Computed values

Compound; Space group; Case; Functional; Remark; Result; measured
Co₆Ga₂GeMn₃; P3̄m1, No. 164; -3% [112̄0] uniaxial strain; PBE; -; "highest spin magnetic moment among all atomic sites 2.832 μ_B; total energy per atom referenced to zero strain 8.310 meV per atom; uniaxial stress (tension positive) -7.438 GPa"; -
silicon carbide (SiC); P6̄m2, No. 187; -; PBEsol; -; "theoretical density 3.712 g/cm³; average nearest-neighbor distance ⟨d_NN⟩ 2.082 Å; lattice parameter a 2.847 Å; c-axis lattice parameter 2.556 Å; d_min(Si–any atom) 2.082 Å"; SiC (4-layer polytype, P63mc): density 3.19 g/cm³ (ceramic, sintered, mixed 4H/6H, powder with 0.22 wt% O)
HfO₄Sn; I4₁md, No. 109; -; PBE; -; ε(0) 19.3; -
O₆SnSr₂Ti; I4/m, No. 87; +0.8% [100] uniaxial strain; MACE-MPA-0 (machine-learned potential); -; lowest q = 0 optical phonon frequency ν_opt (minus sign if imaginary) -56.99 1/cm; -
cubic strontium manganite; -; -; PBEsol; not the ground state; mean atomic volume 10.9 Å3/atom; SrMnO3 (P63/mmc): volume 11.64 Å³/atom (diffraction)
I₂NbSe₁₆Ta₃; F222, No. 22; -; PBE; doubtful: it includes the strain energy of another functional's geometry; ΔH_f -0.52 eV/atom; -
AsPd; Cmc2₁, No. 36; -; vdW-DF2; -; ΔH_f -0.12 eV/atom; -
zinc-blende AlP; F-43m; -2.4% biaxial strain in the (110) plane; SevenNet-l3i5+D3(BJ) (machine-learned potential); -; lowest q = 0 optical phonon frequency ν_opt (minus sign if imaginary) 421.2 1/cm; -